Calculated properties

Task: estimate the PBEsol result for CuInSiTe4 (I-4).
Answer: Debye temperature ΘD from the average sound velocity 182.2 K

Task: estimate the PBEsol+D3(BJ) result for LaFBr2 (#194) (remark: doubtful: it relaxed to a cell whose proportions differ from the given one's by over 8%).
Answer: average volume per atom 24.3 Å³ per atom

Task: estimate the PBEsol result for the Pt-Fe compound PtFe15 (#221) (+1% axial strain in the [001] direction).
Answer: average volume per atom 11.4 Å³ per atom

Task: estimate the PBEsol result for Ba4CuAuSi6 (barium copper gold silicide) (#42).
Answer: heat of formation -0.55 eV per atom

Task: estimate the EAM (force field) result for TiWPt2Al4 (Pmm2).
Answer: bulk modulus 122 GPa

When KYbSe2 (R-3m) is measured, the volume is 27.68 Å³/atom (293 K, diffraction).
Q: What does PET-OMat-S (machine-learned potential) give for KYbSe2 (potassium ytterbium selenide) (#194)?
A: The average volume per atom is 28.7 Å³ per atom.

Q: What does HSE06 give for GaAlPAs (#25) (under biaxial strain of -1% in the (001) plane)?
A: The theoretical minimum direct band gap is 2.187 eV.

Task: estimate the HSE06 result for the Mo-Pt compound MoPt3 (#221) (under biaxial strain of +0.75% in the (001) plane).
Answer: average volume per atom 15.4 Å³ per atom